First-principles data

* monoclinic Ca2NiPtO6 (C2/m, No. 12): HSE magnitude of the largest Ni magnetic moment within atomic spheres 1.58 μ_B, magnitude of the largest Pt magnetic moment within atomic spheres 0.55 μ_B, magnitude of the largest O magnetic moment within atomic spheres 0.15 μ_B
* monoclinic CaMgAg4 (C2/m, No. 12): r²SCAN optical reflectivity R at 450 nm 65 %, optical reflectivity R at 550 nm 75 %, optical reflectivity R at 633 nm 79 %, optical reflectivity R at 650 nm 80 %
* orthorhombic Rb3RuH7 (Fmm2, No. 42): r²SCAN shifted to the HSE06 gap na(589 nm) 1.82, index of refraction for b-polarized light (589 nm) 1.85, nc(589 nm) 1.82
* monoclinic Ba6Sb2AsS (P21/c, No. 14): r²SCAN+rVV10 ΔHf -1.4 eV per atom
* monoclinic BiHgF5 (C2/c, No. 15): r²SCAN Bi 6s orbital occupancy per atom 1.9, centroid of the occupied Bi 6s PDOS (E_VBM = 0) -7.13 eV, Bi 6p orbital occupancy per atom 1.0, centroid of the occupied Bi 6p PDOS (E_VBM = 0) -3.49 eV, Hg 5d orbital occupancy per atom 9.9, centroid of the occupied Hg 5d PDOS (E_VBM = 0) -3.93 eV
* ZrAs2 (P4/nmm): r²SCAN V/N 19 Å³ per atom; vs experimental value: ZrAs2 (Pnma): volume = 18.87 Å³/atom (diffraction)
* orthorhombic Ag5GaAl (Cmcm, No. 63): r²SCAN density of states at the Fermi level 0.24 per eV per atom
* Hf3CoTe (P21/m): r²SCAN interband contribution to ε2 at 0.5 eV 53, interband contribution to ε2 at 0.75 eV 44, interband contribution to ε2 at 1 eV 37, interband contribution to ε2 at 1.25 eV 30, interband contribution to ε2 at 1.5 eV 25, interband contribution to ε2 at 2 eV 20
* orthorhombic La2MoC2 (Pnma, No. 62): r²SCAN shortest Mo–C distance 1.93 Å, shortest La–C distance 2.68 Å
* monoclinic C10H10N12O2Zn (P21/c, No. 14): r²SCAN+rVV10 ΔHf -0.1 eV per atom
* trigonal Sr2ZnMnO2S2 (P3m1, No. 156): r²SCAN shifted to the HSE06 gap direct absorption onset at α = 1 μm⁻¹ 3.65 eV, calculated absorption edge offset above Eg 0.39 eV, direct absorption onset at α = 10 μm⁻¹ 3.96 eV, direct contribution to the absorption coefficient at 589 nm 0.00 per μm, theoretical maximum power conversion efficiency of a 0.5 μm thick solar cell from direct absorption 1.0 %
* NaIn4I5 (I4/m): HSE calculated bandgap 2.1 eV